Calculations on orthorhombic BiVO4(010) with a Ca2ZnN2(001) overlayer with r2SCAN+rVV10 with HSE06 band edges (remark: this method missed its lab check) yield a CBO (Ca2ZnN2 relative to BiVO4) of 0.93 eV.
With HSE06+SOC, we obtain for hole carriers in ordered W0.25Mo0.75Te0.5Se1.5 (P3m1) a maximum PF/τ at 300 K of 8.7 ×10¹⁰ W/(m K² s), a maximum PF/τ at 600 K of 14 ×10¹⁰ W/(m K² s) and a maximum PF/τ at 900 K of 17 ×10¹⁰ W/(m K² s).
Calculations on Ruddlesden–Popper KLaTiO4 with GW (G₀W₀@r2SCAN) yield a calculated electronic band gap of 4.45 eV. Experiment gives it a band gap of 4.09 eV (powder).
Calculations on the 197Au Mössbauer spectrum of SrAu2Si (Cmcm) with DFT-r2SCAN yield an Au quadrupole splitting of -2.44 mm/s, an EFG Vzz (Au) of -22.0 ×10²¹ V/m² and an EFG asymmetry parameter η at the Au site of 0.54.
With r2SCAN with HSE06 band edges, we obtain for Cu_i in CaCu2O4 (I4_1/a) (in equilibrium with the phases into which the crystal would decompose) a formation energy (charge +3, Fermi level at VBM) of -0.44 eV and a formation energy (charge +2, Fermi level at VBM) of -0.38 eV.
Calculations on La2RhIrGe4 (Amm2) with DFT-r2SCAN yield an EFG Vzz (Ir) of 3.81 ×10²¹ V/m², an EFG asymmetry parameter η at the Ir site of 0.94, an unsigned quadrupole coupling constant (QCC) of Ir of 75.2 MHz and a highest Ir NQR frequency of 42.8 MHz.
Calculations on MgMoO4(110) with a Si3Ge(210) [diamond structure (310)] overlayer with r2SCAN+rVV10 with HSE06 band edges (remark: this method missed its lab check) yield a VBO (Si3Ge relative to MgMoO4) of 4.38 eV and a CBO (Si3Ge relative to MgMoO4) of 0.09 eV.
Calculations on Gd_Si in silicon (Si) (in the growth that favours it most) with r2SCAN with HSE06 band edges yield a ΔHf (EF = E_VBM + Eg/2) of 4.36 eV.